{"compound": "In₅AgCu₃", "space_group": "I4̄m2", "method": "r2SCAN", "a [Å]": 4.417, "unit-cell parameter c [Å]": 18.64, "density ρ [g/cm^3]": 7.966, "mean nearest-neighbour (NN) spacing [Å]": 2.676}
{"compound": "C₈H₄Cl₂N₂", "space_group": "C2/c", "method": "r2SCAN+D3(BJ)", "remark": "doubtful: two programs disagree under rVV10", "a [Å]": 3.803, "lab value": "a = 3.828, b = 18.905, c = 10.887 Å (120 K, X-ray diffraction, on the paper's own axes)"}
{"compound": "Hg₄Cd₂Se₃S₃", "space_group": "P1", "system": "biaxially strained by +2% in the (010) plane", "method": "r2SCAN", "a [Å]": 7.550, "lattice parameter b [Å]": 7.325, "unit-cell parameter c [Å]": 7.557, "density ρ [g/cm^3]": 6.690, "mean nearest-neighbour (NN) spacing [Å]": 2.600, "shortest Se–neighbor distance in the first coordination shell [Å]": 2.659}
{"compound": "Al₃Pd₇", "space_group": "C2/m", "system": "biaxially strained by -1.6% in the (010) plane", "method": "r2SCAN", "a [Å]": 13.38, "lattice parameter b [Å]": 4.129, "unit-cell parameter c [Å]": 5.328, "density ρ [g/cm^3]": 9.640, "mean nearest-neighbour (NN) spacing [Å]": 2.525, "shortest Al–neighbor distance in the first coordination shell [Å]": 2.504}
{"compound": "AgMg₂O₆I", "space_group": "R3", "system": "R3 site ordering, fraction of unlike pairs = 25%", "method": "r2SCAN", "a [Å]": 5.370, "unit-cell parameter c [Å]": 13.44, "density ρ [g/cm^3]": 5.630, "mean nearest-neighbour (NN) spacing [Å]": 1.960}
{"compound": "Al₃Ni₂CoRu₂", "space_group": "R3m", "system": "+2% [11̄00] uniaxial strain", "method": "PBEsol", "a [Å]": 4.146, "unit-cell parameter c [Å]": 20.09, "density ρ [g/cm^3]": 7.772, "mean nearest-neighbour (NN) spacing [Å]": 2.487, "shortest Ru–neighbor distance in the first coordination shell [Å]": 2.457, "d_max from Ru to its first coordination shell [Å]": 2.945}
{"compound": "VMo3S7Se", "space_group": "Cm", "method": "r2SCAN+D3(BJ)", "a [Å]": 25.07, "lattice parameter b [Å]": 3.187, "unit-cell parameter c [Å]": 5.525, "density ρ [g/cm^3]": 4.952, "mean nearest-neighbour (NN) spacing [Å]": 2.386, "β (conventional cell) [degrees]": 102.6}
{"compound": "KCO₂H", "space_group": "Cmcm", "method": "HSE06", "a [Å]": 5.912, "lattice parameter b [Å]": 6.866, "unit-cell parameter c [Å]": 7.048, "density ρ [g/cm^3]": 1.953, "mean nearest-neighbour (NN) spacing [Å]": 1.515, "shortest K–neighbor distance in the first coordination shell [Å]": 2.845}
{"compound": "Ga₄AuAgPt₂", "space_group": "Pm", "method": "PBEsol", "a [Å]": 5.841, "lattice parameter b [Å]": 3.489, "unit-cell parameter c [Å]": 6.450, "density ρ [g/cm^3]": 12.30, "mean nearest-neighbour (NN) spacing [Å]": 2.530, "β (conventional cell) [degrees]": 90.11}
{"compound": "PtV2S6", "space_group": "C2/m", "system": "-1% uniaxial strain along [010]", "method": "r2SCAN+D3(BJ)", "a [Å]": 11.71, "lattice parameter b [Å]": 3.037, "unit-cell parameter c [Å]": 9.649, "density ρ [g/cm^3]": 5.233, "mean nearest-neighbour (NN) spacing [Å]": 2.341, "shortest V–neighbor distance in the first coordination shell [Å]": 2.350}
{"compound": "MnMgTeO₆", "space_group": "P312", "system": "external pressure of 4 GPa", "method": "PBEsol", "remark": "not the ground state", "a [Å]": 4.942, "unit-cell parameter c [Å]": 4.445, "density ρ [g/cm^3]": 5.347, "mean nearest-neighbour (NN) spacing [Å]": 1.915, "shortest Mg–neighbor distance in the first coordination shell [Å]": 2.114, "d_max from Mg to its first coordination shell [Å]": 2.114}
{"compound": "Pb₅Se₅S", "space_group": "C2/m", "method": "r2SCAN", "a [Å]": 13.45, "lattice parameter b [Å]": 6.004, "unit-cell parameter c [Å]": 8.499, "density ρ [g/cm^3]": 7.480, "mean nearest-neighbour (NN) spacing [Å]": 2.942, "β (conventional cell) [degrees]": 108.8}
{"compound": "CrRbTeO₆", "space_group": "P312", "system": "external pressure of 5 GPa", "method": "PBEsol", "a [Å]": 5.082, "unit-cell parameter c [Å]": 5.717, "density ρ [g/cm^3]": 4.689, "mean nearest-neighbour (NN) spacing [Å]": 1.956, "shortest Te–neighbor distance in the first coordination shell [Å]": 1.939, "d_max from Te to its first coordination shell [Å]": 1.939}
{"compound": "SnW₂S₆", "space_group": "P3m1", "system": "biaxially strained by -2% in the (0001) plane", "method": "r2SCAN+D3(BJ)", "a [Å]": 3.236, "unit-cell parameter c [Å]": 18.61, "density ρ [g/cm^3]": 6.678, "mean nearest-neighbour (NN) spacing [Å]": 2.444, "shortest Sn–neighbor distance in the first coordination shell [Å]": 2.493, "d_max from Sn to its first coordination shell [Å]": 2.493}
{"compound": "Pt₄SnS₃Se₇", "space_group": "P3m1", "system": "biaxially strained by -1.5% in the (0001) plane", "method": "HSE06+D3", "a [Å]": 3.619, "unit-cell parameter c [Å]": 27.88, "density ρ [g/cm^3]": 8.130, "mean nearest-neighbour (NN) spacing [Å]": 2.480, "shortest Sn–neighbor distance in the first coordination shell [Å]": 2.644, "d_max from Sn to its first coordination shell [Å]": 2.653}
{"compound": "Co₄KRbTe₄", "space_group": "C2/m", "system": "ferromagnetic configuration", "method": "PBEsol", "a [Å]": 15.00, "lattice parameter b [Å]": 3.997, "unit-cell parameter c [Å]": 7.997, "density ρ [g/cm^3]": 6.254, "mean nearest-neighbour (NN) spacing [Å]": 2.683, "β (conventional cell) [degrees]": 105.4}